First-principles data

monoclinic MgNa2O4Si in Pc, No. 7 by HSE06 → volume 12.7 Å³ per atom [observed: volume 12.65 Å³/atom (diffraction)]
MgAl2SiN4 in I-42m by r2SCAN+rVV10 → volume 10.4 Å³ per atom
orthorhombic perovskite NiO3Tm by r2SCAN → volume 10.2 Å³ per atom [observed: NiO3Tm (P21/c): volume 10.44 Å³/atom (diffraction)]
hexagonal PdSiSr in P63/mmc, No. 194 by r2SCAN → volume 23.6 Å³ per atom
triclinic O48PbRh8Sr7Te8 in P1, No. 1 by r2SCAN → volume 14.1 Å³ per atom
NbV2Te6 in C2/m by r2SCAN+rVV10 → volume 26.1 Å³ per atom
chalcopyrite As2GeMg by r2SCAN+rVV10 → volume 24.4 Å³ per atom
rock-salt GeSe in Fm-3m, No. 225 by r2SCANh → volume 22.2 Å³ per atom [observed: GeSe (Pnma): volume 22.91 Å³/atom (diffraction)]